Crystal  Space group  Case  Theory  Remark  Result  experimental value
Hg2Cd4S3Se3  P3m1  at 2 GPa  r²SCAN  -  computed bandgap 0.46 eV  -
Rb2NaFeBr6  Fm-3m  -  PBEsol+SOC  not the ground state  computed bandgap 0.26 eV  -
Mo3S4  R-3, No. 148  [1-100] axis strained uniaxially by -0.75%  non-SCC DFTB+LJ (tight binding)  -  volume per atom 21.5 Å^3/atom  unstrained Mo3S4 (R-3): volume = 18.99 Å³/atom (diffraction)
C6H8I2N2Ni  P2/c, No. 13  -  rVV10  doubtful  m_h* (harmonic average over directions) 3.433 m0  -